Computed values

EAM (force field) gives TiCuAl4 [Amm2] a V/N of 16 Å^3/atom.
r2SCAN gives LaScO<sub>3</sub> (lanthanum scandium oxide) [R-3c] a V/N of 13 Å^3/atom. When LaScO3 (Pnma) is measured, the volume is 13.31 Å³/atom (diffraction).
PBE predicts that RuZrS<sub>4</sub> [Cmmm] (under 2.5 GPa pressure) has a V/N of 20 Å^3/atom.
MACE-MPA-0 (machine-learned potential) gives CuAl4 [Ccce] a V/N of 17 Å^3/atom.
PBE predicts that Bi [Im-3m] has a V/N of 32 Å^3/atom. As measured, Bi (R-3m) has a volume of 35.39 Å³/atom (diffraction).
PBEsol predicts that CdGeAs<sub>2</sub> (cadmium germanium diarsenide) [Aem2] (+1.6% equibiaxial strain in (100)) has a V/N of 26 Å^3/atom.
EAM (force field) predicts that PdAu [R-3m] (+2.4% [1-100] uniaxial strain) has a V/N of 16 Å^3/atom.
PET-OMat-S (machine-learned potential) gives T2-MgAl<sub>2</sub>C<sub>2</sub> a V/N of 12 Å^3/atom. In the lab, MgAl2C2 (P-3m1) shows a volume of 11.49 Å³/atom (298 K, diffraction).
SevenNet-0 (machine-learned potential) predicts that fcc elemental silver has a V/N of 18 Å^3/atom. When it is measured, the volume is 16.87 Å³/atom (diffraction).
SevenNet-l3i5 (machine-learned potential) predicts that SrAl<sub>2</sub>Si<sub>2</sub> [P-3m1] has a V/N of 23 Å^3/atom.
PBE+D3(BJ) gives SnReS2Se2 [P3m1] a V/N of 21 Å^3/atom.
PBE+U gives Gd<sub>2</sub>ZnTiO<sub>6</sub> [P2<sub>1</sub>/c] a V/N of 12 Å^3/atom.
PET-MAD-S 1.6 (machine-learned potential) gives WMoO6 [P4cc] a V/N of 14 Å^3/atom.
PBE+U predicts that Co₇PrO₁₂ [Immm] has a V/N of 9 Å^3/atom.
PBE gives Pb2SnS2Se [Cm] a V/N of 27 Å^3/atom.
SevenNet-0 (machine-learned potential) gives ZrMo<sub>2</sub>Cr [P2/m] (remark: doubtful: it relaxed to a cell whose proportions differ from the given one's by over 8%) a V/N of 17 Å^3/atom.
PBEsol predicts that PtCdSeTe [P4/mmm] has a V/N of 22 Å^3/atom.
WC gives GeSb<sub>2</sub>Se<sub>4</sub> [I-4m2] (under 1 GPa pressure) a V/N of 26 Å^3/atom.
AM05 predicts that Hf3ZrN2 [Amm2] has a V/N of 15 Å^3/atom.
r2SCAN+D3(BJ) predicts that W4S3Se5 [P3m1] (+0.75% uniaxial strain along [0001]) has a V/N of 20 Å^3/atom.
PBEsol gives ZrTaTi<sub>2</sub>Si<sub>4</sub> [Pmmm] (under 2 GPa pressure) a V/N of 15 Å^3/atom.
GFN1-xTB (tight binding) gives Ni<sub>4</sub>GeSi<sub>3</sub> [Pm] (+3% equibiaxial strain in (001)) (remark: doubtful: it relaxed to a cell whose proportions differ from the given one's by over 8%) a V/N of 14 Å^3/atom.
WC predicts that CsAlO<sub>2</sub> (caesium aluminate) [Fd-3m] has a V/N of 17 Å^3/atom. Experimentally, CsAlO2 (Fd-3m) has a volume of 16.60 Å³/atom (diffraction).
PET-OMat-S (machine-learned potential) predicts that CdCoO2 [Pmc21] has a V/N of 14 Å^3/atom.
MACE-MPA-0 (machine-learned potential) predicts that TiTaNbC3 [P3m1] has a V/N of 11 Å^3/atom.
r2SCAN predicts that Hf<sub>3</sub>Ti<sub>4</sub>N<sub>7</sub> [R-3m] has a V/N of 10 Å^3/atom.
vdW-DF-C09 predicts that β-Si3N4 [P63/m] (started as P63/m) has a V/N of 11 Å^3/atom. Measurements on Si3N4 (P63/m) find a volume of 10.40 Å³/atom (295 K, diffraction).
r2SCAN gives rock-salt tantalum monocarbide [Fm-3m] a V/N of 11 Å^3/atom. Experiment gives it a volume of 11.04 Å³/atom (diffraction).
PBEsol gives Ge2Bi2Te5 [Cm] (+2% biaxial strain in the (100) plane) a V/N of 34 Å^3/atom.
rev-vdW-DF2 gives MgGe2TiTe5 [P3m1] a V/N of 28 Å^3/atom.
PET-MAD-S 1.6 (machine-learned potential) predicts that ZrTa<sub>2</sub>Nb<sub>3</sub>N<sub>6</sub> [Cm] (-0.75% [001] uniaxial strain) has a V/N of 11 Å^3/atom.
SevenNet-l3i5 (machine-learned potential) predicts that TiNbSi4 [F222] has a V/N of 14 Å^3/atom.